Computed values

With MACE-MPA-0 (machine-learned potential), we obtain for ordered PdNiSi$_{0.5}$Ge$_{1.5}$ (Pm) a volume of 14.7 A^3/atom.

With DFT-PBEsol, we obtain for C1 Nb1 P1 V1 (P-6m2) (under biaxial strain of -2.4% in the (10-10) plane) a volume of 11.7 A^3/atom.

Calculations on GeSi2N4 (Imma) (-1.6% biaxial strain in the (001) plane) with DFT-PBE yield a volume of 8.8 A^3/atom.

Calculations on PbZnSSe (P3m1) (at 6 GPa) with DFT-PBE yield a volume of 25.7 A^3/atom.

Calculations on Ni1 O1 (Fm-3m) with DFT-PBE (remark: not the ground state; doubtful) yield a volume of 9.3 A^3/atom. Experimentally, Ni1 O1 (Fm-3m) has a volume of 9.12 Å³/atom (diffraction).

Calculations on Nb1 S1 Te1 (P-6m2) with rVV10 yield a volume of 23.6 A^3/atom.

With MACE-MPA-0 (machine-learned potential), we obtain for Mn1 O4 Ti1 (Cmmm) (remark: not the ground state) a volume of 10.2 A^3/atom.

Calculations on 3R-LaCuO$_{2}$ with DFT-PBEsol yield a volume of 17.8 A^3/atom. Measurements on it find a volume of 18.10 Å³/atom (diffraction).

With BLYP, we obtain for akimotoite (MgSiO3) (R-3) a volume of 9.2 A^3/atom. In the lab, MgSiO3 (R-3) shows a volume of 8.75 Å³/atom (diffraction).

Calculations on O4 Te1 Ti1 (Cmmm) with SevenNet-l3i5 (machine-learned potential) yield a volume of 12.4 A^3/atom.

With DFT (LDA), we obtain for ordered InP$_{0.4}$As$_{0.6}$ (Imm2) a volume of 26.5 A^3/atom.

Calculations on CoNiSi2 (P21) (+2% uniaxial strain along [001]) with MACE-MPA-0 (machine-learned potential) yield a volume of 11.0 A^3/atom.

Calculations on SrCaZr2O6 (I-42m) (-2% uniaxial strain along [001]) with rigid-ion Morse (force field) yield a volume of 13.5 A^3/atom.

With WC, we obtain for BaSrTi2O6 (Fm-3m) (+1.5% biaxial strain in the (001) plane) a volume of 12.5 A^3/atom.

Calculations on ordered ZnS$_{0.25}$Se$_{0.5}$Te$_{0.25}$ (Pmm2) with Stillinger-Weber (force field) yield a volume of 23.6 A^3/atom.

Calculations on Li1 O6 Ti1 V2 (Cm) with PET-OMat-S (machine-learned potential) yield a volume of 11.0 A^3/atom.

With PET-MAD-S 1.6 (machine-learned potential), we obtain for C1 N5 V6 (P2/m) a volume of 8.7 A^3/atom.

With DFT-PBEsol, we obtain for Au1 Sb4 (C2/c) a volume of 26.5 A^3/atom.

Calculations on Al4Se3S (P3m1) (-1.5% biaxial strain in the (0001) plane) with MACE-MPA-0+D3(BJ) (machine-learned potential) yield a volume of 23.2 A^3/atom.

With DFT-PBE, we obtain for O6 Pb1 Sr1 Zr2 (Pmm2) (pressure: 5 GPa) a volume of 14.3 A^3/atom.

Calculations on Cd3MgSe4 (Cmmm) with PET-OMat-S (machine-learned potential) yield a volume of 23.1 A^3/atom.

Calculations on ordered Sn$_{0.4}$Ge$_{0.6}$S (C2/m) with DFT-PBE yield a volume of 22.1 A^3/atom.

With PBE+U, we obtain for Fe1 O6 Rh3 (Cmmm) a volume of 11.3 A^3/atom.

Calculations on ordered ZnGa$_{0.5}$Al$_{1.5}$O$_{4}$ (Cm) (under biaxial strain of +1.5% in the (001) plane) with MACE-MPA-0+D3(BJ) (machine-learned potential) yield a volume of 10.3 A^3/atom.

Calculations on Zn$_{2}$SiO$_{4}$ phase II (under biaxial strain of -3% in the (001) plane) with rigid-ion Morse (force field) yield a volume of 11.1 A^3/atom. Experiment gives unstrained Zn2SiO4 (R-3) a volume of 12.52 Å³/atom (diffraction).

Calculations on TiCoNi2Al2 (Amm2) (-0.8% uniaxial strain along [010]) with MACE-MPA-0 (machine-learned potential) yield a volume of 12.5 A^3/atom.

With MACE-MPA-0 (machine-learned potential), we obtain for Pd1 Pt1 Ru2 Si4 (Pm) a volume of 14.4 A^3/atom.

Calculations on Cd2 Mg1 O6 Zn3 (Cm) (under biaxial strain of -1% in the (100) plane) with SevenNet-l3i5 (machine-learned potential) yield a volume of 13.7 A^3/atom.

Calculations on ordered In$_{0.25}$Ga$_{0.25}$Al$_{0.5}$N (Cm) (uniaxially strained by +1.2% along [010]) with DFT-PBEsol yield a volume of 11.9 A^3/atom.

Calculations on KMnSbO4 (R-3) with PBE+U yield a volume of 18.4 A^3/atom.

Calculations on Mg1 O2 Sn1 (Imma) with PBE+D3(BJ) yield a volume of 16.4 A^3/atom.

With DFT-PBE, we obtain for RuNiPt2 (P4/mmm) a volume of 14.3 A^3/atom.